Calculated properties

With r2SCAN+U+rVV10, we obtain for TiCl3 (C2/c) (at 300 K) a lattice thermal conductivity (a) of 3.9 W/(m K), a lattice thermal conductivity (b) of 3.8 W/(m K) and a lattice thermal conductivity (c) of 0.78 W/(m K).
With r²SCAN, we obtain for BeCN2 (No. 119) (at 600 K) a lattice thermal conductivity (a) of 23 W/(m K), a lattice thermal conductivity (b) of 23 W/(m K) and a lattice thermal conductivity (c) of 20 W/(m K).
Calculations on BeSiSb2 (I-42d) (at 600 K) with r2SCAN+rVV10 yield a lattice thermal conductivity (a) of 33 W/(m K), a lattice thermal conductivity (b) of 33 W/(m K) and a lattice thermal conductivity (c) of 31 W/(m K).
Calculations on beta-ZrNI (at 300 K) with r2SCAN+rVV10 yield a lattice thermal conductivity (a) of 16 W/(m K), a lattice thermal conductivity (b) of 16 W/(m K) and a lattice thermal conductivity (c) of 1.7 W/(m K).
With r²SCAN, we obtain for BZT (Ba3ZnTa2O9) (at 600 K) a lattice thermal conductivity of 2.6 W/(m K), an isotopically pure lattice thermal conductivity of 2.6 W/(m K), a lattice thermal conductivity in 100 nm grains of 2.4 W/(m K), a lattice thermal diffusivity of 0.93 mm²/s, an isochoric heat capacity of 2.85 MJ/(m³ K) and a heat capacity weighted anharmonic linewidth percent of frequency of 4.4.
With r²SCAN, we obtain for CaZn(CO3)2 (No. 148) (at 300 K) a lattice thermal conductivity (a) of 4.5 W/(m K), a lattice thermal conductivity (b) of 4.5 W/(m K) and a lattice thermal conductivity (c) of 3.9 W/(m K).
Calculations on SrY2Se4 (Cmcm) (at 600 K) with r2SCAN+rVV10 yield a lattice thermal conductivity (a) of 1.3 W/(m K), a lattice thermal conductivity (b) of 1.1 W/(m K) and a lattice thermal conductivity (c) of 0.91 W/(m K).
Calculations on Zr2FePdSb2 (No. 122) (at 300 K) with r²SCAN yield a lattice thermal conductivity (a) of 10 W/(m K), a lattice thermal conductivity (b) of 10 W/(m K) and a lattice thermal conductivity (c) of 9.8 W/(m K).
Calculations on SmBi2O4Cl (No. 123) (at 300 K) with r²SCAN yield a lattice thermal conductivity of 6.3 W/(m K), an isotopically pure lattice thermal conductivity of 6.3 W/(m K), a lattice thermal conductivity in 100 nm grains of 4.7 W/(m K), a lattice thermal diffusivity of 3.0 mm²/s, an isochoric heat capacity of 2.07 MJ/(m³ K) and a heat capacity weighted anharmonic linewidth percent of frequency of 2.9.
Calculations on Ba2Y(BO3)2Cl (No. 11) (at 300 K) with r²SCAN yield a lattice thermal conductivity of 1.3 W/(m K), an isotopically pure lattice thermal conductivity of 1.3 W/(m K), a lattice thermal conductivity in 100 nm grains of 1.1 W/(m K), a lattice thermal diffusivity of 0.71 mm²/s, an isochoric heat capacity of 1.86 MJ/(m³ K) and a heat capacity weighted anharmonic linewidth percent of frequency of 3.9.
Calculations on SrZrGe2O7 (C2) (at 600 K) with r²SCAN yield a lattice thermal conductivity (a) of 1.8 W/(m K), a lattice thermal conductivity (b) of 1.2 W/(m K) and a lattice thermal conductivity (c) of 1.8 W/(m K).
With r²SCAN, we obtain for Ta2AlC MAX phase (No. 194) (at 600 K) (remark: metallic, and in good metals electrons carry most of the heat; by r2SCAN, their part is 55 W/(m K) at 300 K; the lattice part leaves out scattering by electrons, so may be too high) a lattice thermal conductivity of 18 W/(m K), an isotopically pure lattice thermal conductivity of 18 W/(m K), a lattice thermal conductivity in 100 nm grains of 11 W/(m K), a lattice thermal diffusivity of 6.5 mm²/s, an isochoric heat capacity of 2.73 MJ/(m³ K) and a heat capacity weighted anharmonic linewidth percent of frequency of 1.0.
Calculations on CdI2-type VI2 (No. 164) (at 300 K) with r2SCAN+U+rVV10 yield a lattice thermal conductivity (a) of 11 W/(m K), a lattice thermal conductivity (b) of 11 W/(m K) and a lattice thermal conductivity (c) of 0.97 W/(m K).
With r²SCAN, we obtain for TaPtAl (No. 216) (at 600 K) a lattice thermal conductivity of 26 W/(m K), an isotopically pure lattice thermal conductivity of 26 W/(m K), a lattice thermal conductivity in 100 nm grains of 14 W/(m K), a lattice thermal diffusivity of 12 mm²/s, an isochoric heat capacity of 2.21 MJ/(m³ K) and a heat capacity weighted anharmonic linewidth percent of frequency of 0.48.
Calculations on Li4Ta3NbO12 (No. 146) (at 300 K) with r²SCAN yield a lattice thermal conductivity of 4.6 W/(m K), an isotopically pure lattice thermal conductivity of 4.6 W/(m K), a lattice thermal conductivity in 100 nm grains of 3.6 W/(m K), a lattice thermal diffusivity of 1.5 mm²/s, an isochoric heat capacity of 2.98 MJ/(m³ K) and a heat capacity weighted anharmonic linewidth percent of frequency of 2.7.
Experimentally, MoTe2 (P63/mmc) has a thermal conductivity of 19 W/(m K) (single crystal, in the basal plane, 300 K, beam-offset TDTR) and a thermal conductivity of 2.5 W/(m K) (single crystal, along c, 300 K, TDTR). With r2SCAN+rVV10, we obtain for 1T'-MoTe2 (at 300 K) (remark: metallic, and in good metals electrons carry most of the heat; the lattice part leaves out scattering by electrons, so may be too high) a lattice thermal conductivity (a) of 13 W/(m K), a lattice thermal conductivity (b) of 9.5 W/(m K) and a lattice thermal conductivity (c) of 0.90 W/(m K).
Calculations on UNCl (No. 129) (at 300 K) with r²SCAN yield a lattice thermal conductivity of 5.8 W/(m K), an isotopically pure lattice thermal conductivity of 5.9 W/(m K), a lattice thermal conductivity in 100 nm grains of 4.7 W/(m K), a lattice thermal diffusivity of 2.9 mm²/s, an isochoric heat capacity of 2.00 MJ/(m³ K) and a heat capacity weighted anharmonic linewidth percent of frequency of 2.3.
With r²SCAN, we obtain for CaZnP (No. 12) (at 300 K) a lattice thermal conductivity of 5.1 W/(m K), an isotopically pure lattice thermal conductivity of 5.2 W/(m K), a lattice thermal conductivity in 100 nm grains of 3.4 W/(m K), a lattice thermal diffusivity of 2.8 mm²/s, an isochoric heat capacity of 1.82 MJ/(m³ K) and a heat capacity weighted anharmonic linewidth percent of frequency of 1.8.
With r2SCAN+U, we obtain for Fe(PO4)F (C2/c) (at 600 K) a lattice thermal conductivity (a) of 2.7 W/(m K), a lattice thermal conductivity (b) of 1.2 W/(m K) and a lattice thermal conductivity (c) of 2.4 W/(m K).
Calculations on Ga4Al2O9 (No. 165) (at 600 K) with r²SCAN yield a lattice thermal conductivity (a) of 5.5 W/(m K), a lattice thermal conductivity (b) of 5.5 W/(m K) and a lattice thermal conductivity (c) of 7.0 W/(m K).
Calculations on CuAlSiSe4 (I-4) (at 600 K) with r²SCAN yield a lattice thermal conductivity of 2.8 W/(m K), an isotopically pure lattice thermal conductivity of 2.9 W/(m K), a lattice thermal conductivity in 100 nm grains of 1.7 W/(m K), a lattice thermal diffusivity of 1.6 mm²/s, an isochoric heat capacity of 1.74 MJ/(m³ K) and a heat capacity weighted anharmonic linewidth percent of frequency of 3.5.
With r²SCAN, we obtain for Sm2ReO5 (P4/n) (at 300 K) a lattice thermal conductivity (a) of 3.8 W/(m K), a lattice thermal conductivity (b) of 3.8 W/(m K) and a lattice thermal conductivity (c) of 4.5 W/(m K).
Calculations on Ba2MoO5 (No. 33) (at 600 K) with r²SCAN yield a lattice thermal conductivity (a) of 0.87 W/(m K), a lattice thermal conductivity (b) of 0.88 W/(m K) and a lattice thermal conductivity (c) of 1.2 W/(m K).
With r²SCAN, we obtain for Zn3BeSe4 (I-42m) (at 300 K) a lattice thermal conductivity (a) of 16 W/(m K), a lattice thermal conductivity (b) of 16 W/(m K) and a lattice thermal conductivity (c) of 15 W/(m K).